Computed values

| compound | symmetry | case | experiment | functional | remark | result |
|---|---|---|---|---|---|---|
| Na2Be2PAs | P-6m2 | - | - | DD-RSH-CAM | - | calculated minimum direct energy gap 2.330 eV |
| SnVS4 | P2/m | - | - | HISS | - | magnetic moment 0.17 Bohr magnetons per atom |
| ScZrTi2P2 | I4mm | - | - | HSE12s | - | V/N 16.3 A^3/atom |
| Hg3ZnS3Te | R3m | - | - | HSE06 hybrid DFT | - | heat of formation -0.38 eV atom⁻¹ |
| Ga2Al2AsBi3 | P3m1 | - | - | PET-OMat-S (machine-learned potential) | - | isotropic shear modulus μ (Hill approximation) 22.34 GPa; Young's modulus (Voigt–Reuss–Hill average) 56.37 GPa; C11 71.01 GPa; C12 28.71 GPa; C13 17.41 GPa; C33 85.57 GPa |
| NaAsSe2 | R-3m | - | - | DFT (PBEsol) | without LO-TO splitting | highest-frequency Γ mode without LO–TO splitting 228 cm⁻¹ |
| ZrHf2CN2 | Imm2 | - | - | r2SCAN meta-GGA | - | heat of formation -1.70 eV atom⁻¹ |
| epsilon-FeSi-type nickel monosilicide | - | biaxially strained by -3% in the (001) plane | unstrained NiSi (Pnma): band gap 0 eV (a metal, no gap) | HSE06 hybrid DFT | - | calculated E_g 0.00 eV |
| AuCuSb | F-43m | in the unit cell of AuSnSb | - | HSE06 hybrid DFT | without LO-TO splitting | highest-frequency Γ mode without LO–TO splitting 74 cm⁻¹ |
| Hf3ON | R3m | - | - | DFT (PBEsol) | - | V/N 13.6 A^3/atom |
| HgP2 | Pna2_1 | uniaxial strain ε = +0.75% along [001] | - | PET-OMat-S (machine-learned potential) | - | V/N 23.9 A^3/atom |
| ZrTa2Nb2 | C2/m | - | - | PET-OMAD-S (machine-learned potential) | without LO-TO splitting | highest-frequency Γ mode without LO–TO splitting 159 cm⁻¹ |
| Zn3Pb3Se5Te | P3m1 | - | - | r2SCAN meta-GGA | - | average electron effective mass 0.77 m₀ |
| In3GaAs3Sb | Pm | - | - | HSE06 hybrid DFT | - | heat of formation -0.30 eV atom⁻¹ |
| PdPtNi2 | P4/mmm | in the unit cell of FePtNi2 | - | SevenNet-0 (machine-learned potential) | without LO-TO splitting | highest-frequency Γ mode without LO–TO splitting 254 cm⁻¹ |
| Pb3Ge5 | Amm2 | biaxially strained by +0.75% in the (010) plane | - | r2SCAN meta-GGA | - | cell length a 4.392 angstrom; unit cell dimension b 8.552 angstrom; unit cell dimension c 12.68 angstrom; theoretical density 6.864 g/cc; avg. NN distance r_NN 2.609 angstrom; minimum first-shell distance around Pb 2.697 angstrom |